Our DFT code (PBEsol) run on Ru: the Ru(0001) surface with 1 Cl, 1 O and 2 H added, structure 45da2a finished: E − E_initial = -0.19 eV
r²SCAN run on PaIr3 (Pm-3m) finished: volume per atom = 16.8 A^3/atom [expt.: volume 16.57 Å³/atom (diffraction)]
GGA-PBE run on AuYGe (P6_3mc, no. 186), (10-13) face finished: surface energy γ = 1.11 J m-2
r²SCAN run on Os3WB4 (Fmm2, no. 42) finished: volume per atom = 10.5 A^3/atom
VASP (PBEsol with hybrid band edges) run on BAs, doped with 10^17 cm⁻³ Be, grown at 900 °C with anion share 0.5 finished: base-10 logarithm of the hole concentration per cm³ = 16.95, log₁₀ solid solubility (cm⁻³) = 19.22, dopant supersaturation = -0.944 eV
r²SCAN run on La3Mg3Ni2Au (Pnma), (011) surface, no spin finished: surface energy γ = 0.97 J m-2
r²SCAN run on Al2BaGe2 (I4/mmm, no. 139) finished: density = 4.70 g/cm^3, signed distance to the hull of all other phases (positive above) = 11 meV atom⁻¹, energy of cohesion = 3.88 eV/atom, DOS(EF) = 0.19 per eV per atom
r²SCAN run on AuPdCa2 (Fm-3m, no. 225), (331) face finished: surface energy γ = 0.79 J m-2
r²SCAN run on ZnBaBr4 (I4_1/a, no. 88) finished: total magnetic moment per atom = 0.00 μB per atom
r²SCAN run on Li2RaBaH6 (P4/mmm) finished: shallow-donor binding energy in the hydrogenic effective-mass approximation = 28.91 meV, aB* of a hydrogen-like donor = 18.1 Å, static dielectric constant for point-charge screening = 13.7
HSE run on GaScN2 (Pmc2_1, no. 26) finished: computed energy gap = 3.66 eV
r²SCAN run on antiperovskite PbCa3O (Pm-3m, no. 221) finished: total magnetic moment per atom = 0.00 μB per atom
the study of a defect in HSE06 (on r2SCAN+rVV10's structures) run on LaNbO2F4 (P63/m), interstitial H finished: Hi donor depth below the CBM, calculated with the HSE06 hybrid functional = 0.46 eV, ionisation energy of the defect's deepest level with respect to the nearer band edge (HSE06) = 0.46 eV
r2SCAN+rVV10 run on NaCl·H2O (Pmma, no. 51) finished: total magnetic moment per atom = 0.00 μB per atom
VASP (PBE) run on H/Br co-terminated 3C-SiC(111) (Si face, θ_H = 2/3, θ_Br = 1/3) finished: energy change upon grafting = -0.228 eV per site, ionization potential (IP) = 6.26 eV, electron affinity χ = 4.91 eV
r2SCAN+rVV10 run on GeTe (P6_3mc, no. 186) finished: volume per atom = 29.2 A^3/atom [expt.: GeTe (Fm-3m): volume 26.81 Å³/atom (diffraction)]
Our DFT code (PBE) run on Ti–GaAs(110) junction with 2 ML of BeTe inserted at the interface finished: n-type barrier height φBn = 1.07 eV, interfacial work of separation = 0.641 J m-2
r²SCAN run on TaBaAsO5 (Pnma, no. 62), (001) face finished: surface energy γ = 0.31 J m-2
r²SCAN run on orthorhombic ZrCaO3 finished: computed energy gap = 4.58 eV
r²SCAN run on NiMgPu (Cmcm, no. 63), species: O2 finished: energy liberated on incorporation of O2 = 11.72 eV per molecule, O2 mass uptake (step 1) = 4.9 %
r2SCAN+rVV10 run on Cs2YbI2Br2 (Cmmm), (201) surface finished: surface energy γ = 0.21 J m-2
r2SCAN+rVV10 run on Mg2TlNaCl6 (P-31m, no. 162) finished: hole self-trapping energy = 0.63 eV, self-trapped hole level depth = 1.65 eV
Our DFT code (PBE) run on NiSi2 on Si, type A, doped to 3 × 10²⁰ cm⁻³ finished: interfacial work of separation = 2.25 J m-2, depth of the Fermi level EF inside the slab's energy bands = 0.00 eV, common logarithm of the p-contact specific contact resistance = -8.89 Ω cm²
r2SCAN+rVV10 run on CsSbO3 (R-3), (0001) surface finished: semilocal IP = 3.86 eV, E_vac − E_CBM (semilocal DFT) = 0.52 eV